Calculated properties

crystal, space group, case, method, remark, result, observed
Ca4MgIn3, R-3m, "Si substituting for In (14-fold site), 1 in 12", r²SCAN+D3(BJ), -, energy of substitution 0.51 eV, -
CdAlAsSe, R3m, "(11-20) surface, 8.2 Å film", r²SCAN, -, calculated VBM–CBM gap 2.08 eV, -
tetragonal Ag2YSi2, I4/mmm, "Ca-for-Y substitution (Ca_Y), 1 in 5", PBEsol, -, energy of substitution 0.61 eV, -
monoclinic Sn3AuNi(0 0 1) surface, P2_1/c, 8.4 Å film, N12, -, workfunction 3.93 eV, -
tetragonal In4Rh5Mn, P4/mmm, -, HSE06, -, electronic DOS in a window of about ±0.2 eV centered on the Fermi energy 0.184 states/eV per atom; spin polarization near the Fermi level 6.46 %; highest spin magnetic moment among all atomic sites 4.327 μ_B, -
monoclinic tin ditelluride, C2/m, "Bi-for-Te substitution (Bi_Te), 1 in 16", rVV10, -, cell length a 7.749 Å; unit-cell parameter b 4.491 Å; lattice parameter c 5.719 Å; average distance from the impurity site to the 6 nearest atoms 3.243 Å; relative change in mean atomic volume 1.074 %, -
wolframite-type GaTaO4, P2/c, "(001) surface, 12.4 Å film", PBEsol, -, E_vac − E_VBM 6.91 eV, -
cubic Al2NiPt, Fm-3m, -, PBEsol, -, electronic DOS in a window of about ±0.2 eV centered on the Fermi energy 0.389 states/eV per atom; mean magnitude of the group velocity on the Fermi surface 7.933 10⁵ m/s; shear modulus (VRH average) 47.93 GPa; Young's modulus E in the Hill approximation 132.5 GPa; elastic tensor component C11 206.2 GPa; elastic tensor component C12 178.1 GPa, -
rhombohedral Ti2WNbC4, R-3m, "neutral missing Nb atom (v_Nb), 32-atom cell", r²SCAN, -, mean radial displacement of the defect's first coordination shell (positive outward) 0.050 Å; greatest distance moved by any host atom 0.062 Å, -
tetragonal Y3Ge2(1 0 1) surface, P4/mbm, 7.3 Å film, PBEsol, -, electronic DOS in a window of about ±0.2 eV centered on the Fermi energy 1.037 states/eV per atom, -
NbNaK2Se4, -, "(100)-oriented film, about 12 Å thick (on the ordered crystal's own axes), with S for the outermost Se", HSE06, -, calculated VBM–CBM gap 2.62 eV, -
cubic CoNaK2N6O12, Fm-3, "neutral antisite Co on the N sublattice (Co_N), 44-atom cell", optB88-vdW, -, total magnetic moment per cell 2.001 μ_B; highest spin magnetic moment among all atomic sites 1.328 μ_B, -
orthorhombic VMo2WSe8, Pmm2, "neutral H at an interstitial site (H_i), 24-atom cell", r²SCAN+rVV10, -, greatest distance moved by any host atom 0.043 Å, -
trigonal vanadium trichloride, P-31m, "neutral missing Cl atom (Va_Cl), 24-atom cell", HSE06+D3(BJ), doubtful, calculated largest gap near E_F 0.997 eV, "VCl3 (R-3): band gap 2.08 eV (film, 1 layer, 4.3 K, scanning tunnelling spectroscopy)"
Au5Sn, R32, "Na substituting for Sn, 1 in 4", r²SCAN, -, cell length a 5.106 Å; lattice parameter c 14.54 Å; average distance from the impurity site to the 12 nearest atoms 2.941 Å; relative change in mean atomic volume -0.739 %, -
hexagonal VTi2C(11-20) surface, P6_3/mmc, 7.3 Å film, HSE06, -, calculated VBM–CBM gap 0.00 eV, -